Compound & Space group & Case & Theory & Remark & Result & measured \\
\hline
Mo3PtS7Te & Pm, #6 & under uniaxial strain of +2.4% in the [100] direction & GFN1-xTB (tight binding) & doubtful: it relaxed to a cell whose proportions differ from the given one's by over 8% & calculated electronic band gap 0.17 eV & - \\
Sc4AsS4 & C2/m & - & HSE06 & - & DOS within ~0.2 eV of E_F 0.212 states/eV per atom & - \\
Ag2ZnSiTe4 & I-4, #82 & - & PBEsol & - & elastic tensor component C13 44.21 GPa; elastic tensor component C33 63.62 GPa; elastic tensor component C44 24.88 GPa; isotropic Poisson ratio (VRH) 0.341; longitudinal sound velocity v_l (polycrystalline) 3.590 km s⁻¹; aggregate shear-wave velocity V_S 1.763 km s⁻¹ & - \\
WO3 & P-421m, #113 & +0.5% (110) biaxial strain & PBEsol & - & volume per atom 14.0 Å³/atom & unstrained WO3 (P21/c): volume 13.22 Å³/atom (diffraction) \\
W2Pt4Ni3 & C2/m, #12 & under uniaxial strain of +2.4% in the [100] direction & r²SCAN & - & volume per atom 13.8 Å³/atom & - \\
LaAs & Pm-3m, #221 & - & r²SCAN & - & DOS within ~0.2 eV of E_F 0.292 states/eV per atom; ⟨v_F⟩ 4.122 10⁵ m/s & - \\
Cu4Pb2SeSTe4 & Cm, #8 & - & PET-OMAD-S (machine-learned potential) & - & Voigt–Reuss–Hill shear modulus 9.70 GPa; E_Hill 27.32 GPa; isotropic Poisson ratio (VRH) 0.408; longitudinal sound velocity v_l (polycrystalline) 3.069 km s⁻¹; aggregate shear-wave velocity V_S 1.208 km s⁻¹; Debye temperature from elastic wave velocities 136.1 K & - \\
CoNi3Cu4 & P4mm, #99 & - & PBEsol+SOC & - & magnetic moment per atom 0.39 μ_B/atom & - \\